According to PBEsol, AlBN₂ (P3m1) (-3.6% (0001) biaxial strain) has a volume of 8 Å³/atom. According to MACE-MPA-0+D3(BJ) (machine-learned potential), La₄N₂Se₃ (Pnnm) (remark: doubtful: it relaxed to a cell whose proportions differ from the given one's by over 8%) has a volume of 25 Å³/atom. At the SCAN level, PbSi₄C₃Ge₂ (I4̄m2) shows a volume of 16 Å³/atom. At the MACE-MPA-0 (machine-learned potential) level, CuMnSb (I4̄m2) shows a volume of 19 Å³/atom. According to optB88-vdW, ordered W₀.₅Mo₀.₅S₂ (P6̄m2) (+2.4% axial strain in the [0001] direction) has a volume of 19 Å³/atom. According to PBE, CdGeAs₂ (Amm2) (-2% (001) biaxial strain) has a volume of 26 Å³/atom. At the PET-MAD-S 1.6 (machine-learned potential) level, Ge₂ZrSiO₆ (Pmm2) (at a pressure of 3 GPa) shows a volume of 12 Å³/atom. According to LDA, GeSn4 (R-3m) (+2.4% uniaxial strain along [010]) has a volume of 32 Å³/atom. According to PET-OMat-S (machine-learned potential), Ga₃PAs₂ (Pmm2) has a volume of 23 Å³/atom. At the PET-OMat-S (machine-learned potential) level, GeGa₂S₄ (I4̄m2) shows a volume of 20 Å³/atom. At the LAK level, AlNbO4 (P-4m2) shows a volume of 10 Å³/atom. According to PBE+D3(BJ), InGa₂BN₄ (Cm) (at a pressure of 20 GPa) has a volume of 10 Å³/atom. According to PET-OMat-S (machine-learned potential), SnBi₂Te₄ (I4̄m2) has a volume of 36 Å³/atom. According to vdW-DF-C09, Ru₅Ir (R32) has a volume of 14 Å³/atom. At the PBE+U level, CuCrO₃ (Cc) shows a volume of 11 Å³/atom. In the lab, In2O3 (R-3c) shows a volume of 12.61 Å³/atom (diffraction). At the PBE level, corundum-type In₂O₃ (R3̄c) shows a volume of 13 Å³/atom. According to PBE, TaNbCN (P3m1) (at a pressure of 2.5 GPa) has a volume of 11 Å³/atom. At the SevenNet-0 (machine-learned potential) level, ordered Sn₀.₅Si₀.₅O₂ (F4̄3m) shows a volume of 23 Å³/atom. At the PBE level, ordered Cd₀.₅Zn₀.₅S (Ima2) shows a volume of 23 Å³/atom. At the MACE-MPA-0 (machine-learned potential) level, YGaN2 (R-3m) shows a volume of 12 Å³/atom. At the PBE+D3(BJ) level, ordered Ga₂S₁.₅Se₁.₅ (P2/m) shows a volume of 20 Å³/atom. When Au (Fm-3m) is measured, the volume is 16.88 Å³/atom (293 K, diffraction). According to CHGNet 0.3.0 (machine-learned potential), Au has a volume of 18 Å³/atom. According to MACE-MPA-0 (machine-learned potential), TaNb₂N₃ (P3̄m1) (at a pressure of 2.5 GPa) has a volume of 11 Å³/atom. As measured, AgZn (Pm-3m) has a volume of 15.72 Å³/atom (diffraction). At the PBE+D3(BJ) level, β′-AgZn (Pm-3m) shows a volume of 15 Å³/atom. Measurements on unstrained SiO2 (P3221) find a volume of 12.56 Å³/atom (298 K, diffraction). According to SevenNet-0 (machine-learned potential), SiO₂ (I4₁/amd) (+1.5% (100) biaxial strain) has a volume of 9 Å³/atom. Experimentally, Ag (Fm-3m) has a volume of 17.05 Å³/atom (293 K, diffraction). At the RPBE level, Ag (Fm-3m) shows a volume of 19 Å³/atom. Experimentally, BiPd (P63/mmc) has a volume of 22.04 Å³/atom (diffraction). At the r²SCAN level, BiPd (P63/mmc) shows a volume of 23 Å³/atom. According to PET-OMAD-S+D3(BJ) (machine-learned potential), NbP (I4₁md) has a volume of 15 Å³/atom. According to r²SCAN, InScO₃ (P3m1) has a volume of 12 Å³/atom. At the PBEsol level, NaBiTe2 (I41/amd) shows a volume of 32 Å³/atom. As measured, unstrained LiZnNbO4 (P4122) has a volume of 11.07 Å³/atom (293 K, diffraction). According to PET-OMAD-S (machine-learned potential), tetragonal spinel LiZnNbO₄ (+0.8% axial strain in the [001] direction) has a volume of 11 Å³/atom. When CsPbI3 (Pnma) is measured, the volume is 44.39 Å³/atom (293 K, diffraction). At the PBEsol level, cubic CsPbI₃ shows a volume of 49 Å³/atom.